Simulation summary

Compound; Space group; System; Theory; Result; measured
hexagonal RbY2TlSe4; P-6m2, #187; -; HSE12s; calculated bandgap 2.44 eV; -
monoclinic Pb2O3 (lead sesquioxide); P21/c, #14; -; MACE-MPA-0 (machine-learned potential); average volume per atom 16.4 A^3/atom; volume 15.28 Å³/atom (diffraction)
Cu2GeSSe2; Cmc21; +3.38% shear strain between [100] and [010]; r2SCAN0; calculated bandgap 1.96 eV; -
monoclinic C34H22S4; C2/m, #12; P = 0.5 GPa; rVV10; hole conductivity effective mass (directional harmonic mean) 1.145 m_e; -